Computed values

Zn3SSeTe (P3m1) by MACE-MPA-0 (machine-learned potential) -> lowest optical phonon at the zone centre (negative if imaginary) 39.82 cm⁻¹
cubic STO (Pm-3m), ε_[001] = +1%, uniaxial by PET-OMAD-S (machine-learned potential) (remark: without LO-TO splitting) -> highest zone-center phonon 519 cm⁻¹; vs measured: unstrained SrTiO3 (cubic perovskite, Pm-3m): highest zone-centre phonon = 546 cm⁻¹ (earlier experimental reports)
IrCuAl2 (P4/mmm) by PBEsol -> volume 13.2 Å³ per atom
face-centered cubic ruthenium metal by RPBE -> density of states within about 0.2 eV of the Fermi level 1.133 states/eV per atom, mean Fermi velocity 6.541 10⁵ m/s, shear modulus (Hill average) 182.8 GPa, Young's modulus (Hill average) 453.6 GPa, elastic constant C11 453.9 GPa, elastic constant C12 210.5 GPa; vs measured: Ru (hcp, P63/mmc): shear modulus = 173 GPa, Young's modulus = 432 GPa